First-principles data

Crystal  Symmetry  System  Theory  Remark  Result  experiment
rock-salt ScN  -  -  PBE  without LO-TO splitting  ω_max(Γ) 292 cm-1  ScN (Fm-3m): highest zone-centre phonon 340.7 cm⁻¹ (film, spectroscopic ellipsometry)
ordered Hf0.5Ti0.5O2  P2/c  biaxial ε∥ = +1.6%, (001) plane  PBE  -  atomic volume 11.6 A^3/atom  -
Hf2Zr3O10  I4/mmm  -1% biaxial strain in the (001) plane  PBE  -  unit-cell edge length a 3.570 angstrom; c 25.59 angstrom; mass per unit volume 8.050 g cm⁻³; ⟨dNN⟩ 2.193 angstrom; shortest bond length from Hf to its first coordination sphere 2.189 angstrom; maximum first-shell Hf–neighbour separation r_max 2.189 angstrom  -
AlScTa2O8  P2  under uniaxial strain of +3% in the [001] direction  GLLB-SC  -  hole effective mass (harmonic mean over directions) 2.547 m₀  -
Li3ScAs2Mo2O14  P-1  -  PBE  doubtful  hole effective mass (harmonic mean over directions) 2.678 m₀  -
K2PbZnAs2  P-6m2  -  HSEsol  -  computed VBM–CBM gap 0.00 eV  -
GaP  R-3m  under 12 GPa  revPBE+D3(BJ)  -  electron effective mass m* 0.27 m₀  GaP (F-43m) at ambient pressure: electron mass 0.34 m_e (minimum on [100] axis, liquid-helium temperature)
Ti3MoCN  Imm2  uniaxial strain ∥ [010]: +3%, transverse dimensions constant  AM05  -  DOS within ~0.2 eV of EF 0.467 states/eV per atom  -
WSiAs  P4/nmm  on the lattice of TaSiAs  PBE  -  lowest optical-branch frequency at the BZ center (negative for an imaginary mode) 101.6 cm-1  -
CrFeCoSi  F-43m  under 10 GPa  PBE  -  computed VBM–CBM gap 0.00 eV  -
WRhCo2  P4/mmm  -  PET-OMat-S (machine-learned potential)  -  VRH shear modulus G 135.6 GPa; polycrystalline Young's modulus (Hill) 345.3 GPa; stiffness matrix element C11 386.4 GPa; stiffness matrix element C12 212.5 GPa; stiffness matrix element C13 180.7 GPa; stiffness matrix element C33 368.8 GPa  -
ZrMoS4  P2/m  under 2 GPa  GFN1-xTB (tight binding)  doubtful: it relaxed to a cell whose proportions differ from the given one's by over 8%  atomic volume 19.1 A^3/atom  -
Ti2V2Si3Pd  Pm  -  PET-OMat-S (machine-learned potential)  -  formation energy per atom -0.47 eV/atom  -
Ni2GaAl2  P3m1  +3% shear strain between [11-20] and [0001]  PET-MAD-S 1.6 (machine-learned potential)  -  strain energy 2.976 meV per atom; shear stress 2.382 GPa  -
Hf4CN3  Cmmm  -  PBEsol  -  atomic volume 11.7 A^3/atom  -
GeO2  C2221  +2% biaxial strain in (001), no Poisson relaxation  PBEsol  -  electron effective mass m* 0.49 m₀  -
TiCo2Mn  Fm-3m  -  LDA  -  net magnetic moment μ 1.17 Bohr magnetons per atom  -
In3GaSe3S  P3m1  biaxial ε∥ = -3%, (0001) plane  r2SCAN+rVV10  -  hole effective mass (harmonic mean over directions) 0.359 m₀; strain energy 15.94 meV per atom; direction-averaged in-plane stress σip (positive for tension) -3.261 GPa  -
KBiTi2O6  Fm-3m  same cell size and shape as KBiHf2O6  r²SCAN  -  computed VBM–CBM gap 1.39 eV  unstrained K0.5Bi0.5TiO3 (alloy, P4mm): optical gap 3.01 eV (ceramic, direct, (αhν)^2 plot, UV-visible Tauc plot)
spinel Sn3N4  Fd-3m  -  revTPSS  doubtful  hole effective mass (harmonic mean over directions) 0.801 m₀  -
In4Ga4As3Sb5  Pmm2  -  PBEsol  -  formation energy per atom -0.12 eV/atom  -
NaLiIr2O4  P2/m  biaxial ε∥ = +2.4%, (010) plane  r²SCAN  -  computed VBM–CBM gap 1.57 eV  -
monoclinic Rb2MoO4  -  -  PBE  -  hole effective mass (harmonic mean over directions) 4.152 m₀  -
Rh2PtNi  P3m1  -  PET-OMat-S (machine-learned potential)  -  formation energy per atom 0.04 eV/atom  -